First-principles data

Tl3BO3 [P63/m]
functional: PBE
net spin moment: 0.0 μ_B/atom

rocksalt SnTe
functional: r²SCAN+rVV10
cell volume per atom: 32 Å³ per atom
experiment: volume = 31.55 Å³/atom (diffraction)

Tl2PtI5 [P2/m]
functional: HSE06
computed minimum direct band gap: 1.34 eV

Cr3TeBr4Cl3 [P3m1]
functional: r²SCAN+rVV10
formation energy per atom: -1.2 eV atom⁻¹